Simulation summary

Q: What does HSE06 give for the (11-20) Ni3Ba surface (#166) (film 6.1 angstroms in thickness)?
A: The theoretical bandgap energy is 0.00 eV.

Task: estimate the HSEsol result for the (010) V2AlTiC4 surface (#12) (film 4.4 angstroms in thickness) (remark: doubtful: the cells may differ in a second way, such as a distortion that only some of them made, so their differences needn't come from the stated change).
Answer: DOS near EF (about ±0.2 eV) 0.112 states/eV per atom

Task: estimate the r2SCAN result for the Pt_{Sn}⁰ defect in SnPt6Nb (#123) (supercell size: 32 atoms).
Answer: mean radial displacement of the defect's first coordination shell (positive outward) -0.004 Å and maximum displacement of a host atom from its unrelaxed position 0.034 Å

Q: What does LDA give for the (11-20) La2RbCsO4 surface (#187) (film 3.7 angstroms in thickness)?
A: The ionization potential is 3.23 eV.

Q: What does r2SCAN+D3(BJ)-ATM give for Zr2Y2O7 (#12)?
A: The average volume per atom is 16.2 Å³/atom.

Task: estimate the HSE12s result for the (010) Zn6Ni5Ir surface (#65) (film 18.3 angstroms in thickness).
Answer: E_vac − EF 4.51 eV

Task: estimate the PBEsol result for Ir3Hf2Y2 (#166).
Answer: average volume per atom 20.4 Å³/atom

Q: What does r2SCAN give for a neutral Si vacancy in MoNi2Si2 (P4/mbm) (30-atom cell)?
A: The DOS near EF (about ±0.4 eV) is 0.527 states/eV per atom.

Task: estimate the r2SCAN+rVV10 result for the (100) CrNa3O4 surface (#121) (film 5.0 angstroms in thickness).
Answer: maximum site-projected spin moment 0.797 μB

Task: estimate the MACE-MPA-0 (machine-learned potential) result for the (110) surface of Y3CoTe (P21/m) (6.9 Å film).
Answer: surface energy 0.90 J/m^2

Q: What does r2SCAN give for the H_{i}⁰ defect in EuRbAsS3 (#14) (supercell size: 24 atoms)?
A: The net spin magnetic moment per cell is 27 μB and the maximum site-projected spin moment is 6.755 μB.

Task: estimate the PET-MAD-S 1.6 (machine-learned potential) result for Ga4InNAs4 (#160).
Answer: bulk modulus B0 72 GPa

Task: estimate the r2SCAN+rVV10 result for PdRb2F3Br (#38) (remark: doubtful).
Answer: electron effective mass 1.53 m_0

Q: What does optB88-vdW give for Bi substituting for Pt in fluorite-type PtAl2 (Fm-3m) (1 in 16)?
A: The DOS near EF (about ±0.4 eV) is 0.359 states/eV per atom.

Q: What does r2SCAN give for BiCdSr2Sb (#36)?
A: The electron effective mass is 0.08 m_0.

Q: What does vdW-DF3-opt2 give for a free-standing 2D crystal of W2N3 (#194) (3-layer)?
A: The cleavage energy is 0.47 J/m^2.

Task: estimate the PBEsol result for WMoTiO9 (#99) (remark: doubtful: two programs disagree under PBEsol).
Answer: total magnetic moment per atom 0.16 μ_B/atom

Q: What does rMS-RPBEl give for the Sc_{Ir}⁰ defect in InNiIrSc (#216) (supercell size: 32 atoms)?
A: The DOS near EF (about ±0.4 eV) is 0.616 states/eV per atom.

Q: What does vdW-DF-cx give for the (100) InBa2 surface (#62) (film 15.7 angstroms in thickness)?
A: The DOS near EF (about ±0.2 eV) is 1.269 states/eV per atom.

Task: estimate the HSE06 result for the (11-20) LaK3Br6 surface (#148) (film 4.1 angstroms in thickness).
Answer: mean distance to the closest neighbouring atom 2.972 Å, slab thickness between the outermost nuclei 3.072 Å and shortest interatomic distance 2.822 Å

As measured, MnCu2SiS4 (Pmn21) has an ordered moment of 4.1 μB (for Mn, 2 K, neutron powder diffraction).
Task: estimate the HSE06 result for MnCu2SiS4 (#121).
Answer: theoretical largest energy gap near the Fermi level 2.595 eV, theoretical electronic gap between occupied and empty levels 2.595 eV and maximum site-projected spin moment 4.484 μB

Task: estimate the LDA result for the Cl_{F} defect in Tl2GeF6 (#225) (1/24 substitution) (remark: doubtful: it includes the strain energy of another functional's geometry).
Answer: substitutional energy 2.08 eV

Task: estimate the r2SCAN result for EuIrAl4Si2 (P4/mmm).
Answer: DOS near EF (about ±0.4 eV) 0.446 states/eV per atom, spin polarization near the Fermi level 49.20 % and maximum site-projected spin moment 6.825 μB

Task: estimate the r2SCAN+D4 result for a sheet of CaPS3 (R-3) (4 layers).
Answer: ionization potential 7.07 eV

Task: estimate the DSH result for vanadium incorporated on the molybdenum sublattice in MoYN3 (#15) (1/8 substitution) (remark: doubtful).
Answer: theoretical largest energy gap near the Fermi level 1.700 eV

Task: estimate the HSE06 result for the Zn_{Pd} defect (site 3 of 4) in Pd20Te7 (#148) (1/20 substitution).
Answer: substitutional energy 0.13 eV

Task: estimate the r2SCAN result for the (100) Ni5V surface (#65) (film 5.2 angstroms in thickness).
Answer: theoretical bandgap energy 0.00 eV

Task: estimate the PET-OMat-S (machine-learned potential) result for the Re_{Ga} defect (site 2 of 2) in monoclinic Ga2S3 (1/12 substitution).
Answer: substitutional energy 3.41 eV

Task: estimate the r2SCAN result for the C_{N}⁰ defect in HgMnC4N4S4 (#1) (supercell size: 28 atoms).
Answer: mean radial displacement of the defect's first coordination shell (positive outward) -0.206 Å and maximum displacement of a host atom from its unrelaxed position 0.467 Å

Q: What does HSE06 give for the Sr_{K} defect in K2B2ZrO6 (#166) (1/8 substitution) (remark: doubtful: it includes the strain energy of another functional's geometry)?
A: The substitutional energy is 0.41 eV.

Q: What does SG4 give for the (110) surface of MgInBi (F-43m) (12.4 Å film)?
A: The theoretical bandgap energy is 0.00 eV.

Task: estimate the r2SCAN result for the Ag_{Pd}⁰ defect in AgPdSc (#63) (relative to the pure elements, supercell of 36 atoms).
Answer: energy of formation 1.27 eV